With r²SCAN, we obtain for In2Al4P5Sb (P3m1) a directionally averaged hole effective mass (harmonic mean) of 0.290 mₑ.

With BEEF-vdW, we obtain for Fe7Ni2 (P-3m1) a net magnetic moment μ of 2.16 μB/atom.

With rev-vdW-DF2, we obtain for Ni2CrSe4 (P-42m) an average volume per atom of 21.1 Å^3/atom.

With r2SCAN-L, we obtain for Co3PtPd (R3m) (no spin) a calculated E_gap of 0.00 eV.

With r2SCAN+D3(BJ), we obtain for C12H4F4Cl2Se2 (P-1) a calculated direct band gap of 1.889 eV.

Calculations on C16H24I4CuN2 (C2) with PBEsol+DMFT (remark: doubtful: the run may have ended in a false, metastable or unconverged electronic or spin state) yield a max. long-lived d moment (PM state) of 0.045 μB, a largest instantaneous d-shell moment m_inst of 0.264 μB and a mass enhancement factor of 1.005.

With rVV10, we obtain for XeF2 (I4/mmm) (at 8 GPa) an average volume per atom of 16.5 Å^3/atom.

Calculations on MgAgP (P4/nmm) with BEEF-vdW yield a bulk modulus B0 of 75 GPa.

Calculations on La4O3 (I4/mmm) with MACE-MPA-0 (machine-learned potential) yield a bulk modulus B0 of 109 GPa.

Calculations on SbSe2 (C2/m) with r2SCAN+D3(BJ) (remark: doubtful) yield an electron band mass of 0.30 mₑ.

With r²SCAN, we obtain for WTi2Al3 (Amm2) (-1.2% uniaxial strain along [001]) a longest W–neighbour distance in the first coordination sphere of 2.881 Å and a mean transverse normal strain of 0.462 %.

With LDA, we obtain for C12H6Se6 (C2/c) an average volume per atom of 14.0 Å^3/atom. Experimentally, it has a volume of 16.01 Å³/atom (295 K, diffraction).

Calculations on InTa3Bi5 (P6/mmm) (-2% biaxial strain in the (10-10) plane) with rev-vdW-DF2 yield a calculated E_gap of 0.00 eV.

Calculations on AgLiWO4 (I-4) with PET-OMat-S (machine-learned potential) yield a modulus of rigidity (Hill average) of 10.74 GPa, a Young's modulus E in the Hill approximation of 29.19 GPa, an elastic modulus C11 of 42.40 GPa, an elastic modulus C12 of 24.10 GPa, an elastic modulus C13 of 33.99 GPa and an elastic modulus C33 of 55.14 GPa.

Calculations on Nb8Mo (I4/mmm) with r²SCAN yield an average volume per atom of 17.7 Å^3/atom.

Calculations on SnMoS4 (Pmma) (+1.6% biaxial strain in the (010) plane) with rev-vdW-DF2 yield an average volume per atom of 20.5 Å^3/atom.

Calculations on Pd8Ag (I4/mmm) (+2.4% biaxial strain in the (001) plane) with r²SCAN yield an average volume per atom of 15.4 Å^3/atom.

With MACE-MPA-0 (machine-learned potential), we obtain for Zr4VMo5Ir2 (Amm2) (+3.6% shear strain between [100] and [001]) an energy difference ΔE with respect to the unstrained lattice of 4.122 meV atom⁻¹ and a τ of 2.080 GPa.

Calculations on Pt8Cu (I4/mmm) with LDA yield a density of electronic states g(E) within roughly 0.2 eV on either side of the Fermi level of 1.326 states/eV per atom.

With mBEEF, we obtain for MoIrSi (Pnma) (on the lattice of MoCoSi) a density of electronic states g(E) within roughly 0.4 eV on either side of the Fermi level of 0.579 states/eV per atom.

With HSE06+D3(BJ), we obtain for Cu2ZrO3 (P2_1/m) (remark: doubtful: it includes the strain energy of another functional's geometry) a formation enthalpy of -1.85 eV per atom.

Calculations on TiGa7 (Fm-3m) with optB88-vdW yield an average volume per atom of 17.4 Å^3/atom.

Calculations on Ca3GeO5 (P-43m) (-1.5% biaxial strain in the (001) plane, other dimensions held) with rigid-ion Morse (force field) yield an energy difference ΔE with respect to the unstrained lattice of 4.252 meV atom⁻¹ and a mean in-plane stress σ∥ (positive = tensile) of -3.193 GPa.

Calculations on Ta2MoOs (Fm-3m) (+4.5% biaxial strain in the (111) plane) with r²SCAN yield a density of electronic states g(E) within roughly 0.2 eV on either side of the Fermi level of 0.206 states/eV per atom, an average electron speed at the Fermi level of 4.754 10⁵ m/s, an energy difference ΔE with respect to the unstrained lattice of 87.57 meV atom⁻¹ and a mean in-plane stress σ∥ (positive = tensile) of 18.27 GPa.